PET-OMAD-S (machine-learned potential) predicts that Hf₃TiH₈ [I4/mmm, #139] has a B0 of 136 GPa.
In experiments on CdCO3 (R-3c), the bulk modulus is 98 GPa (powder, 295 K, X-ray P-V data to 7.3 GPa). PET-OMAD-S (machine-learned potential) predicts that calcite-type CdCO₃ has a B0 of 100 GPa.
DFT-PBEsol predicts that YHg [Pm-3m] has a B0 of 74 GPa.
PET-OMAD-S (machine-learned potential) predicts that CdPt [P-6m2] has a B0 of 156 GPa.